MgCN2 (Pnma) was studied in HISS, where its calculated smallest direct gap equals 6.468 eV.

Within sX-LDA, the (112̄0) face of rhombohedral GeHfO₃ (R3m, No. 160) (thickness t = 11.5 Å) is found to have a calculated smallest direct gap of 3.532 eV.

The (010) surface of Cs2AgCl7 (I4/mmm) (15.1 Å film) was studied in PBEsol+D3(BJ), where its calculated smallest direct gap equals 0.676 eV.

monoclinic BaZrWN₄ (P2₁/m, No. 11) was studied in mTASK, where its calculated smallest direct gap equals 2.902 eV.

Within HSE06, the (010) surface of AuAlS2 (P2/c) (3.5 Å film) is found to have a calculated smallest direct gap of 2.892 eV.

The (112̄0) face of trigonal CaGeSeO₆ (P312, No. 149) (thickness t = 7.3 Å) was studied in r2SCAN, where its calculated smallest direct gap equals 2.630 eV.

Within PBEsol, the (001) face of ullmannite-type IrSbSe (thickness t = 9.3 Å) (remark: doubtful: the gap is so narrow that the bands may be crossed or inverted) is found to have a calculated smallest direct gap of 0.391 eV.

Within HSE06, the (101) surface of ScCuOS (P4/nmm) (13.2 Å film) is found to have a calculated smallest direct gap of 2.617 eV.

Within r2SCAN, the (100) face of monoclinic CdSbP (C2, No. 5) (thickness t = 6.6 Å) is found to have a calculated smallest direct gap of 0.233 eV.

The (110) face of orthorhombic Rb₂PdF₃Br (Amm2, No. 38) (thickness t = 9.0 Å) was studied in PBEsol (remark: doubtful: the cells may differ in a second way, such as a distortion that only some of them made, so their differences needn't come from the stated change), where its calculated smallest direct gap equals 1.331 eV.

The (111) face of vacancy-ordered double perovskite Rb₂HfCl₆ (Fm3̄m, No. 225) (thickness t = 5.8 Å) was studied in HSE06, where its calculated smallest direct gap equals 5.723 eV.

The (110) surface of Rb4KI5 (I4/mmm) (14.5 Å film) was studied in LDA, where its calculated smallest direct gap equals 3.577 eV.

A sheet of TiMo2S6 (Cm) (1 layer) was studied in MS-PBEl, where its calculated smallest direct gap equals 0.292 eV.

The (0001) face of rhombohedral Bi₂S₃ (R3̄c, No. 167) (thickness t = 6.2 Å) was studied in LDA, where its calculated smallest direct gap equals 1.065 eV. When Bi2S3 (Pnma) is measured, the smallest direct gap is 1.7 eV (electrodeposited film).

Within HSE06, the (110) face of monoclinic InSnI₃ (C2/m, No. 12) (thickness t = 17.2 Å) is found to have a calculated smallest direct gap of 2.309 eV.

orthorhombic BaHOBr (Pnma, No. 62) was studied in HSE06, where its calculated smallest direct gap equals 5.690 eV.

Within HSEsol, the (11-20) surface of Cd2Zn3S3Se2 (R3m) (8.0 Å film) is found to have a calculated smallest direct gap of 2.695 eV.

Within HSE06, the (100) surface of BeZnGe2As4 (I-4) (8.3 Å film) is found to have a calculated smallest direct gap of 1.187 eV.

Within PBEsol, the (11-20) surface of wurtzite CdO (P63mc) (14.5 Å film) is found to have a calculated smallest direct gap of 0.357 eV. When bulk CdO (Fm-3m) is measured, the smallest direct gap is 2.3 eV (approximate).

The (112̄0) face of rhombohedral CsICl₆ (R3̄m, No. 166) (thickness t = 5.0 Å) was studied in HSE06, where its calculated smallest direct gap equals 3.090 eV.

Within r2SCAN, the (001) face of monoclinic ScBiO₃ (P2₁/c, No. 14) (thickness t = 7.5 Å) is found to have a calculated smallest direct gap of 3.860 eV.

The (001) face of tetragonal Rb₂CdF₄ (I4/mmm, No. 139) (thickness t = 13.8 Å) was studied in sX-LDA, where its calculated smallest direct gap equals 6.772 eV.

Within mBEEF, the (112̄0) face of trigonal CdZn₂STe₂ (P3m1, No. 156) (thickness t = 8.5 Å) is found to have a calculated smallest direct gap of 2.104 eV.

orthorhombic PbSnS₃ (Pnma, No. 62) was studied in optPBE-vdW, where its calculated smallest direct gap equals 0.901 eV. In the lab, PbSnS3 (Pnma) shows a band gap of 1.05 eV (orthorhombic).

Within HSE06, the (112̄0) face of rhombohedral PbSnO₃ (R3̄, No. 148) (thickness t = 8.2 Å) is found to have a calculated smallest direct gap of 4.163 eV. Experiment gives bulk PbSnO3 (Fd-3m) a band gap of 2.8 eV (powder, UV-vis diffuse reflectance).

Within HSE06, the (101̄0) face of hexagonal AgF (P6₃/mmc, No. 194) (thickness t = 7.9 Å) is found to have a calculated smallest direct gap of 1.580 eV. In the lab, bulk AgF (Fm-3m) shows a smallest direct gap of 4.63 eV (single crystal, direct transition at zone centre).

The (100) face of tetragonal CsAlTe₂ (I4/mcm, No. 140) (thickness t = 13.4 Å) was studied in HSE06, where its calculated smallest direct gap equals 2.983 eV.

Rb2SiH5F (I4mm) was studied in HSEsol, where its calculated smallest direct gap equals 4.012 eV.

Within LDA, InSb3S6 (P21/m) is found to have a calculated smallest direct gap of 0.594 eV.

Pb4SnS5 (I4/m) was studied in HISS, where its calculated smallest direct gap equals 0.678 eV.

Within HSEsol, the (11-20) surface of In4GaAsSb4 (R3m) (6.7 Å film) is found to have a calculated smallest direct gap of 0.997 eV.

Within HSE06, the (010) face of orthorhombic ordered Mg₀.₂Cd₀.₄Zn₀.₄S (Imm2, No. 44) (thickness t = 7.9 Å) is found to have a calculated smallest direct gap of 3.085 eV.